Calculated properties

r2SCAN predicts that trigonal SrMg2P2 (P-3m1) has a unit-cell edge length a of 4.294 angstrom, a c-axis length of 7.255 angstrom, a mass per unit volume of 2.841 g/cm^3 and an average distance from each atom to its closest neighbor of 2.704 angstrom.
PBEsol predicts that WC-type NbN has an atomic volume of 10.7 Å^3/atom. In experiments on it, the volume is 10.44 Å³/atom (diffraction).
HSE06 predicts that hexagonal NbTe (P6_3/mmc) has a calculated band gap E_g of 0.00 eV.
PBEsol gives orthorhombic PbMgSnTe3 (Imm2) an E_form of -0.48 eV per atom.
HSE06 predicts that rhombohedral Ba3NiO4 (R-3c) (+2.4% uniaxial strain along [11-20], other dimensions held) (remark: without LO-TO splitting) has a highest Γ-point phonon frequency of 682 cm⁻¹.
HSE06 predicts that hexagonal Ni2SnSb (P-6m2) (-1.2% biaxial strain in the (0001) plane) has a calculated band gap E_g of 0.00 eV.
PBEsol predicts that monoclinic CaTeF6 (C2/m) (remark: without LO-TO splitting) has a highest Γ-point phonon frequency of 565 cm⁻¹.
r2SCAN+D3(BJ)-ATM predicts that orthorhombic Al4CO4 (Cmc2_1) (remark: without LO-TO splitting) has a highest Γ-point phonon frequency of 925 cm⁻¹.
rSCAN predicts that orthorhombic Ca2PtAu (Amm2) has an E_form of -0.92 eV per atom.
r2SCAN predicts that BaSrScNbO6 (Cm) (-0.5% biaxial strain in the (001) plane) has a distance from strontium to the furthest atom in its first coordination sphere of 3.155 angstrom and a perpendicular strain ε_⊥ along the (001) normal of 0.345 %.
HSE06 gives LiZnAs (R-3m) a calculated E_g^dir of 1.682 eV and a hole eff. mass (directional harmonic avg.) of 0.228 m_0. Experiment gives LiZnAs (F-43m) a band gap of 1.5 eV (direct).
PBEsol+DMFT predicts that HfTiAl2 (Cmmm) has a maximum PM-phase persistent d-shell moment of 0.310 μB, a largest instantaneous d-shell magnetic moment of 1.641 μB and a ratio of the quasiparticle effective mass to the band mass of 1.185.
r2SCAN gives rhombohedral Bi2ScAlO6 (R3) (+1.5% biaxial strain in the (0001) plane, other dimensions held) an elastic strain energy of 5.673 meV/atom and a mean in-plane stress (negative in compression) of 4.661 GPa.
PBEsol predicts that HfZr2TiO8 (P-42m) (-1% biaxial strain in the (100) plane) has an atomic volume of 10.6 Å^3/atom.
HSE06 predicts that YSc2AlN4 (R-3m) (+0.8% biaxial strain in the (10-10) plane) has a calculated E_g^dir of 2.314 eV, an elastic strain energy of 1.923 meV/atom and a mean in-plane stress (negative in compression) of 3.358 GPa.
PET-OMat-S (machine-learned potential) predicts that monoclinic Cu2ZnSiS4 (Pc) (-1% uniaxial strain along [100]) has an elastic strain energy of 0.824 meV/atom and a σ (uniaxial, tension positive) of -1.399 GPa.